According to PBEsol, double perovskite Cl6Cs2NaYb (+2.4% (001) biaxial strain) has a m_e* of 0.38 m0.
At the DD-r2SCANH level, yavapaiite-type GeO8P2Sr (space group C2/m) (+2.4% (001) biaxial strain) shows a calculated direct band gap of 8.422 eV and a median optical transition energy of 16.64 eV.
At the PBEsol+DMFT level, Au2PdY4Zn (space group R-3m) (-1% axial strain in the [11-20] direction) shows a largest local d moment surviving at long times in the paramagnet of 0.006 Bohr magnetons, a maximum equal-time d-shell moment of 0.729 Bohr magnetons and a quasiparticle mass enhancement factor m*/m_b of 1.001.
At the PET-OMat-S (machine-learned potential) level, Mn5Ga2Si (space group I4/mmm) shows a volume per atom of 12.3 Å³/atom.
At the r2SCAN+D3(BJ) level, C8H4N2S2 (space group P21/c) (at 4 GPa) shows a volume per atom of 9.8 Å³/atom. Experiment gives C8H4N2S2 (P21/c) at ambient pressure a volume of 11.69 Å³/atom (153 K, diffraction).
According to r2SCAN, a sheet of In2SSb2Te5 has an EA of 4.93 eV.
At the SOGGA level, Ca2HfNbSe6 (space group P4/mmm) shows a calculated band gap of 0.00 eV.
According to TM, ordered Ga0.5Al0.5As (space group P3m1) (at the lattice parameters of GaAlP2) has a m_h* (harmonic average over directions) of 0.271 m0.
At the PBEsol level, Mn6CoAl (space group P4/mmm) (remark: doubtful) shows a magnetic moment per atom of 0.80 μB/atom.
At the r2SCAN level, Ag5RhPt2 (space group P3m1) (remark: doubtful) shows a maximum atom-resolved spin moment of 0.311 Bohr magnetons.
At the HSE06 level, Ga2In (space group I4/mmm) (+2% (001) biaxial strain) shows a DOS within ~0.2 eV of E_F of 0.384 states/eV per atom and an avg. Fermi velocity v_F of 14.38 10⁵ m/s.
According to PBEsol, Y3Ir2AgIn3 (space group P-62m) (at 8 GPa) has a calculated band gap of 0.00 eV.
At the HSE06 level, Pb4Pd3 (space group R-3m) shows a calculated band gap of 0.00 eV.
At the SevenNet-l3i5 (machine-learned potential) level, Cu4GdSc (space group Pnnm) shows a formation energy per atom of -0.24 eV/atom.
At the PET-OMat-S (machine-learned potential) level, GeRh4Sc2Zn (space group R-3m) shows a lowest optical phonon frequency at Γ (imaginary shown as negative) of 108.5 cm⁻¹.
According to PBEsol, CoNi5Al (space group I4mm) has a volume per atom of 10.8 Å³/atom.
At the PBEsol level, Zr4Ta4SiGe3 (space group Pm) shows a DOS within ~0.4 eV of E_F of 0.550 states/eV per atom, a Voigt–Reuss–Hill shear modulus of 93.52 GPa, an isotropic Young's modulus in the Voigt–Reuss–Hill (VRH) scheme of 236.8 GPa, a polycrystalline Poisson's ratio ν (Hill average) of 0.266, a longitudinal sound velocity v_l (polycrystalline) of 5.335 km s⁻¹ and an aggregate shear-wave velocity V_S of 3.013 km s⁻¹.
According to PBEsol, N3Nb2Ta (space group R32) has a formation energy per atom of -1.33 eV/atom.
According to TM, LaMn2NSi2 (space group Cmmm) has a magnetic moment per atom of 0.00 μB/atom.
According to HSE06+D3, ordered GaTe0.5S0.5 (space group R3m) (-1% axial strain in the [1-100] direction) has an average transverse strain of 0.236 %.
At the LDA level, In3GaO (space group Pm-3m) shows a formation energy per atom of -0.23 eV/atom.
According to r2SCAN, WMoCo8Al2 (space group P3m1) (remark: doubtful) has a second-order elastic constant C44 of 52.24 GPa, a polycrystalline Poisson's ratio ν (Hill average) of 0.359, a longitudinal sound velocity v_l (polycrystalline) of 5.475 km s⁻¹, an aggregate shear-wave velocity V_S of 2.571 km s⁻¹ and a Debye temperature derived from elastic moduli of 374.9 K.
According to LDA, CaCo2Ge2 (space group I4/mmm) (at the lattice parameters of GdCo2Ge2) has a DOS within ~0.4 eV of E_F of 0.564 states/eV per atom.
According to SG4, Al3Ni5 (space group Cmmm) has a volume per atom of 11.3 Å³/atom.
According to r2SCAN, Al5As2NP2 (space group R3m) has a mass density of 3.108 g/cm³, an average nearest-neighbour interatomic distance of 2.249 Å, an a-axis lattice constant of 3.788 Å, a c-axis lattice parameter of 46.53 Å and a mean P-site bond distance (CN = 4) of 2.343 Å.
According to MS-PBEl, Co4IrNi (space group P3m1) has a DOS within ~0.2 eV of E_F of 0.922 states/eV per atom, a spin polarization near E_F of -42.40 % and a maximum atom-resolved spin moment of 1.912 Bohr magnetons.
At the SevenNet-0 (machine-learned potential) level, γ-CsPbI3 (space group Pnma) (-0.75% biaxial strain in the (001) plane) shows a volume per atom of 49.1 Å³/atom. Experimentally, unstrained CsPbI3 (Pnma) has a volume of 44.51 Å³/atom (295 K, diffraction).
At the SOGGA level, C6Pb2Si3Sn (space group P1) shows a volume per atom of 13.7 Å³/atom.
According to PET-MAD-S 1.6 (machine-learned potential), ordered Sn0.25Si0.75O2 (space group Cmmm) has a volume per atom of 8.8 Å³/atom.
At the SevenNet-l3i5 (machine-learned potential) level, Ti3Nb2V2N7 (space group R3m) (at 20 GPa) shows a volume per atom of 9.2 Å³/atom.
At the MEAM (force field) level, L12 Co3V shows a volume per atom of 11.2 Å³/atom. In the lab, Co3V (P6/mmm) shows a volume of 11.21 Å³/atom (diffraction).
At the PBEsol level, RbScTe2 (space group P63/mmc) shows a calculated direct band gap of 1.296 eV.